Simulation summary

crystal	space group	system	experimental value	functional	ε_∞
natisite-type Li₂TiGeO₅	-	geometry optimized with r2SCAN	-	r²SCAN with independent particles and HSE06's gap	3.35
c-Si	-	-	electronic permittivity 11.9 (300 K)	HSE06+D3	11.1
B2 TlBr	-	at the r2SCAN+rVV10 geometry	electronic permittivity 5.34 (290 K)	r²SCAN+rVV10 with independent particles and r²SCAN+rVV10's gap	6.00
ZrSe₃	No. 11	at the r2SCAN+rVV10 geometry	-	r²SCAN+rVV10 with independent particles and HSE06's gap	9.57
cubic Mg₂Si	-	-	electronic permittivity 13.3	BLYP	15.3
rock salt RbI	-	-	electronic permittivity 2.59 (rocksalt, long-wavelength electronic)	HSEsol	2.70
α-SnS	Pnma	on the r2SCAN+rVV10 structure	electronic permittivity 19 (single crystal, along b, 300 K, oscillator fit to polarised far-infrared reflectivity)	DFT (r2SCAN)	12.5
chalcopyrite-type ZnGeP₂	-	using r2SCAN+D4 cell and atomic positions	electronic permittivity 10.07 (chalcopyrite)	DFT (r2SCAN)	10.5
BiCu₃O₂(SeO₃)₂Cl	No. 59	-	-	DFT (PBEsol)	7.41
TbFeO3	Pnma	-	electronic permittivity 4.82 (orthorhombic perovskite, single crystal, along a, 300 K, infrared reflectivity fit)	revPBE	10.2
BaGd2ZnO5	Pnma	-	-	RPBE	4.75
LiAl(PO₄)(OH)	No. 2	at the r2SCAN+rVV10 geometry	-	DFT (r2SCAN)	2.65
Cs2W3O9(TeO3)	P63	on the r2SCAN+rVV10 structure	-	DFT (r2SCAN)	4.19
rhombohedral B₄C	-	-	-	r²SCAN0	7.04
Sr3Ga3TaSi2O14	P321	-	-	RPBE	3.39
fluorite-type PbF₂	-	geometry optimized with r2SCAN	electronic permittivity 2.9 (fluorite, approximate value)	r²SCAN with independent particles and r²SCAN's gap	3.44
rhombohedral KIO₃	-	-	-	DFT (r2SCAN)	3.41
scheelite-type CaMoO₄	No. 88	-	-	PBE+D3	3.96
CdIn2S4	Fd-3m	-	electronic permittivity 6.5	HSE06+D3	6.03
brucite (Mg(OH)₂)	-	-	electronic permittivity 2.5 (brucite, single crystal, along c, square of measured refractive index)	r²SCAN+rVV10	2.51
Na2MoO4	Fd-3m	-	-	DFT (PBE)	2.86
Ba5Nb4O15	P-3m1	on the r2SCAN structure	-	r²SCAN with independent particles and HSE06's gap	4.54
Ba3V4O13	C2/c	-	-	PBE+D3	3.51
aragonite CaCO₃	No. 62	-	CaCO3 (R-3c): electronic permittivity 2.17 (along c, infrared reflectance)	HSE06+D3	2.68
BaNd2Ti3O10	P21/m	-	-	RPBE	5.28
gamma-CuBr	-	-	electronic permittivity 4.4 (optical dielectric constant)	DFT (LDA)	6.76
KF	No. 225	-	electronic permittivity 1.84 (rocksalt, long-wavelength electronic)	r²SCAN+D3	1.95
ZrTe₃O₈	No. 206	-	-	B3LYP	3.91
celestine (SrSO₄)	No. 62	-	-	revPBE+D3	2.78
rock-salt BaS	Fm-3m	-	electronic permittivity 4.64 (rock-salt)	RPBE	4.55
BaMnO₃	No. 186	-	-	revPBE	5.45
SmPO₄	No. 14	-	-	HSEsol	3.22